Computed values

* NiVN in P3m1: r2SCAN meta-GGA crystal density 7.20 g/cm³, decomposition energy (negative if stable) 245 meV/atom, cohesive energy (E_coh) 5.36 eV/atom, electronic density of states at the Fermi level N(EF) 0.62 per eV per atom
* monoclinic SCl₂ in P2₁: r2SCAN+rVV10 enthalpy of formation -0.25 eV/atom
* CoMnCrO4 in Imma: r2SCAN+U atomic volume 10.6 Å^3/atom
* hexagonal Mn₅Ge₃ in P6₃/mcm: r2SCAN meta-GGA site magnetic moment (max.) 3.45 μB, saturation magnetization 1.60 T, magnitude of the spin polarization at the Fermi level 8 %, energy gain of the FM state over the most stable alternative spin configuration 13.9 meV per magnetic atom; vs observed: ordered moment = 3.32 μB (for Mn, roughly, the larger of two Mn sites, at 5 K, by neutron diffraction, on a powder), saturation magnetisation = 1.343 T (bulk material)
* monoclinic SbF₃ in C2/m: r2SCAN+rVV10 net magnetic moment μ 0.00 μB per atom
* tetragonal CsBaSF in P4/nmm: DD-r2SCANH with spin-orbit coupling DD-r2SCANH minimum direct gap minus fundamental gap 0.00 eV
* Cu3In3SiSe8 in P-4: HSE06 hybrid DFT theoretical direct gap Eg^dir 1.43 eV
* rhombohedral Gd₂Rh₆B in R3m: r2SCAN meta-GGA crystal density 10.88 g/cm³, decomposition energy (negative if stable) 86 meV/atom, cohesive energy (E_coh) 5.83 eV/atom, electronic density of states at the Fermi level N(EF) 0.73 per eV per atom
* CdMnO3 in Pnma: DFT (PBE) crystal density 6.81 g/cm³, decomposition energy (negative if stable) 101 meV/atom, cohesive energy (E_coh) 4.18 eV/atom
* Ba2CuF6 in Cmce: r2SCAN meta-GGA crystal density 5.56 g/cm³, decomposition energy (negative if stable) 5 meV/atom, cohesive energy (E_coh) 4.90 eV/atom
* triclinic NiFeO₂F in P1̄: r2SCAN+rVV10 crystal density 5.36 g/cm³, decomposition energy (negative if stable) 82 meV/atom, cohesive energy (E_coh) 5.02 eV/atom
* tetragonal Cs₅Pt₄Tl in I4mm: r2SCAN meta-GGA crystal density 4.92 g/cm³, cohesive energy (E_coh) 2.69 eV/atom, electronic density of states at the Fermi level N(EF) 0.191 per eV per atom